Crystal; Symmetry; System; Functional; Remark; Result; measured
Sr2PtNi3Sb4; P-4m2; neutral Sb vacancy (site 2 of 3), 30-atom cell, from the pure elements; PBEsol; -; formation energy 1.72 eV; -
In₃Hf₅; Cmmm, no. 65; neutral vacant Hf site (Va_Hf) (site 3 of 3), Hf-rich case, periodic cell with 32 atoms; SevenNet-0 (machine-learned potential); -; formation energy 1.53 eV; -
Ga₈P₇As; Fmm2, no. 42; Sb substituting for P (Sb_P) (site 3 of 3), on 1 of 14 sublattice sites; TPSSh; -; "calculated maximum bandgap in the neighbourhood of the Fermi energy 1.703 eV; calculated energy gap between occupied and unoccupied states 1.703 eV"; -
zincblende cadmium(II) sulfide; -; -; AFQMC; -; atomic volume 24.9 Å^3/atom; volume = 24.81 Å³/atom (diffraction)
Pb₈Te; I4/mmm, no. 139; (001) surface plane, 7.5 Å thick; PBEsol; doubtful; density of electronic states g(E) within roughly 0.2 eV on either side of the Fermi level 0.684 states/eV per atom; -
Rh₂ZrHf₃; P4/mmm, no. 123; (110) surface plane, 4.6 Å thick; r2SCAN+D3(BJ)+SOC; -; density of electronic states g(E) within roughly 0.2 eV on either side of the Fermi level 0.869 states/eV per atom; -
AmCl₃ (americium trichloride); P6₃/m, no. 176; (0001) surface plane, 6.2 Å thick; r²SCAN; doubtful: the gap is so narrow that the bands may be crossed or inverted; calculated bandgap 0.14 eV; -
Mn2Pd6Ag; C2/m; (100) surface, 8.2 Å film; HSE03; "not the ground state; doubtful: it includes the strain energy of another functional's geometry"; surface energy σ 1.57 J m-2; -
AlZn₃La; I4mm, no. 107; -; r²SCAN; -; calculated bandgap 0.00 eV; -
ZnSc₃O; Pm3̄m, no. 221; -; HSE06; -; calculated bandgap 0.00 eV; -
Cr₂AlC (chromium aluminium carbide); R3̄m, no. 166; (112̄0) surface plane, 8.4 Å thick; HSE12s; doubtful; WF 3.78 eV; -
Pb2HfTiO6; Cm; neutral Pb vacancy (site 1 of 2), 30-atom cell, from the pure elements; SevenNet-l3i5 (machine-learned potential); -; formation energy 3.63 eV; -
PtPdSi; Pnma; neutral Pd-on-Pt antisite, 24-atom cell, from the pure elements; r2SCAN+SOC; doubtful: it includes the strain energy of another functional's geometry; formation energy 0.11 eV; -
Hf₇C₂N₅; I4/mmm, no. 139; Ti substituting for Hf (Ti_Hf) (site 3 of 4), doped with 7.14% titanium; rMS-RPBEl; doubtful; density of electronic states g(E) within roughly 0.4 eV on either side of the Fermi level 0.246 states/eV per atom; -
La₂SbTe₃; P4/nmm, no. 129; (100) surface plane, 11.1 Å thick; r2SCAN+SOC; -; density of electronic states g(E) within roughly 0.2 eV on either side of the Fermi level 0.451 states/eV per atom; -
Bi₃Ca₄SbO₁₄; C2/m, no. 12; -; r²SCAN; -; E_form -2.01 eV atom⁻¹; -